{"formula": "Hf4Si2CN", "sg": "P-3m1", "xc": "DFT (PBEsol)", "B0 [GPa]": 182}
{"formula": "CuRhCa3", "sg": "#11", "case": "(100)-plane biaxial strain: +1.6%", "xc": "MACE-MPA-0 (machine-learned potential)", "atomic volume [Å3/atom]": 26}
{"formula": "InScSe2", "sg": "#164", "case": "lattice parameters set to ScInTe2 values", "xc": "r2SCAN meta-GGA", "average nearest-neighbor distance ⟨dNN⟩ [angstrom]": 3.027, "mean Se-site bond distance (CN = 3) [angstrom]": 2.841}
{"formula": "SiSe2", "sg": "#72", "case": "+1.5% uniaxial deformation along [100]", "xc": "DFT-LDA", "hole eff. mass (directional harmonic avg.) [m_0]": 1.515}
{"formula": "MoCrB4", "sg": "#191", "xc": "PBEsol+DMFT", "largest long-lived d-shell local moment in the paramagnetic state [Bohr magnetons]": 1.117, "largest unscreened (instantaneous) d-shell local moment [Bohr magnetons]": 2.143, "quasiparticle mass renormalization": 2.307}
{"formula": "CdS", "sg": "R3m", "case": "-1.5% uniaxial strain along [1-100]", "measured": "unstrained CdS (F-43m): volume = 24.81 Å³/atom (diffraction)", "xc": "r2SCAN meta-GGA", "atomic volume [Å3/atom]": 25}
{"formula": "CoTiGe", "sg": "#194", "xc": "HSE06 hybrid DFT", "remark": "without LO-TO splitting", "maximum zone-center phonon frequency (no LO-TO splitting) [cm-1]": 380}
{"formula": "Ni2Fe5Mn", "sg": "#123", "xc": "DFT (PBEsol)", "average DOS within approximately ±0.4 eV of the Fermi level [states/eV per atom]": 1.403, "spin polarization around the Fermi energy [%]": -21.94, "max. atomic spin moment ms [Bohr magnetons]": 2.432, "ΔE relative to the I4/mmm configuration [meV atom⁻¹]": 2.504}